Calculated properties

UO2F2 (space group R-3m), sheet, 2 layers; rVV10+SOC; ionization potential (IP): 8.92 eV
iridium telluride (IrTe5) (space group C2/m); GGA-PBEsol; volume: 27.7 Å3/atom
scandium gallium oxide (ScGaO3) (space group P63/mmc), (10-10) slab, d_slab = 5.7 Å; GGA-PBEsol; surface energy γ: 0.89 J m⁻²
Ag2HPO4 (space group P3112), Cd substituting for Ag (5-fold site), 1 in 6; HSE06 hybrid DFT; calculated widest band gap in the vicinity of the Fermi level: 1.546 eV; calculated energy gap between occupied and unoccupied states: 0.000 eV
Mg2Zn3Se2Te3 (space group R3m), (11-20) surface, 4.3 Å film; HISS+SOC; electron affinity (EA): 2.95 eV
Ti-Pt-Ga compound TiPt2Ga (space group Pmmn), neutral gallium on the titanium site, 32-atom host supercell; r²SCAN+SOC; DOS near EF (about ±0.4 eV): 0.504 states/eV per atom
HfSSe (space group C2/c), 2D slab, number of layers: 2; rMS-RPBEl; ionization potential (IP): 5.89 eV
zirconium niobium oxide (Zr3NbO) (space group R-3m), nitrogen-on-oxygen substitution, 1 out of 7; r²SCAN+D3(BJ)-ATM; substitution energy E_sub: 1.62 eV
MnSbSe2Br (space group Pnma); PET-OMat-S (machine-learned potential) (remark: not the ground state); volume: 26.5 Å3/atom [experimental value: volume = 25.57 Å³/atom (diffraction)]
Ta-W-Mo compound TaWMo2 (space group Immm), (100) slab, d_slab = 11.1 Å; r²SCAN+SOC; surface energy γ: 3.82 J m⁻²
VMn2As (space group Fm-3m), (110) surface, 12.0 Å film; GGA-PBEsol (remark: doubtful); surface energy γ: 2.22 J m⁻²
Pb3Zn2S2Te3 (space group Cm), neutral lead on the tellurium site (site 3 of 3), 30-atom supercell, elemental reference states; GGA-PBEsol; formation enthalpy: 1.50 eV